Ca3Fe2Si3O12 garnet | vdW-DF-cx | enthalpy of formation: -2.69 eV per atom [expt.: formation enthalpy = -1376.8 kcal/mol, or -2.9852 eV/atom (andradite)]
gamma-InSe (space group R3m) | PBE+D3 | calculated E_g (direct): 0.30 eV [expt.: smallest direct gap = 1.35 eV (rhombohedral)]
PrLuSe3 (space group Cmcm) | GGA-PBE (remark: 4f levels left out) | calculated VBM–CBM gap: 0.48 eV [expt.: optical gap = 1.56 eV (at an unstated temperature, by diffuse reflectance)]
Os2Si3 (space group Pbcn) | r²SCAN+D3 | enthalpy of formation: -0.48 eV per atom [expt.: formation enthalpy = -49.5 kcal/mol (298 K)]
GdCd4O(BO3)3 (space group Cm) | revPBE (remark: in its own antiferromagnetic order) | net spin moment: 0.00 μB per atom
paramelaconite (Cu4O3) | r²SCAN+D4 (remark: in its own antiferromagnetic order) | net spin moment: 0.00 μB per atom
Sc2Co (space group I4/mcm) | rVV10 | spin magnetic moment μ_S on the scandium atom: 0.00 Bohr magnetons | spin magnetic moment μ_S on the cobalt atom: 0.00 Bohr magnetons
kalininite (ZnCr2S4) | LAK | lattice parameter a: 10.134 Å [expt.: a = 9.974 Å (kalininite)]
stibnite Sb2S3 (space group Pnma), on the r2SCAN+rVV10 structure | r²SCAN with spin-orbit coupling, by independent particles and with the shift to HSE06's gap, where absorption reaches 1 per μm (remark: by direct transitions alone, 0.11 eV above the indirect gap) | calculated optical (excitonic) gap: 1.87 eV [expt.: band gap = 1.72 eV (orthorhombic, 298 K, direct)]
YbIn3 (space group Pm-3m) | HSEsol | Debye temperature (Θ_D): 218 K
columbite-(Mn) (MnNb2O6) | r²SCAN+D4 (remark: in its own antiferromagnetic order) | net spin moment: 0.00 μB per atom
pyrophanite (MnTiO3) | revTPSS | average volume per atom: 10.7 Å³/atom [expt.: volume = 10.89 Å³/atom (diffraction)]
CuB2O4 (space group I-42d) | BLYP (remark: of the electrons alone, at long wavelengths) | RI: 2.25 | double refraction: 0.192 [expt.: refractive index = 1.75 (at 589 nm), size of the birefringence = 0.0031 (at 800 nm, 293 K, static birefringence at the 1.55 eV probe energy)]
PbO (space group P4/nmm) | revPBE (remark: it relaxed far from the starting structure) | total (electronic + ionic) dielectric constant: 9.2 [expt.: static permittivity = 25.9 (tetragonal)]
L21 Ni2MnIn | r²SCAN0 | spin magnetic moment μ_S on the nickel atom: 1.03 Bohr magnetons | spin magnetic moment μ_S on the manganese atom: 4.22 Bohr magnetons [expt.: ordered moment = 0.34 μB (for Ni, 15 K, XMCD), ordered moment = 3.7 μB (for Mn, 15 K, XMCD)]
xenotime YPO4 (space group I41/amd), on the r2SCAN structure | QSGW with the vertex | calculated VBM–CBM gap: 10.07 eV [expt.: optical gap = 8.55 eV (powder, 7 K, exciton peak in VUV luminescence excitation spectrum)]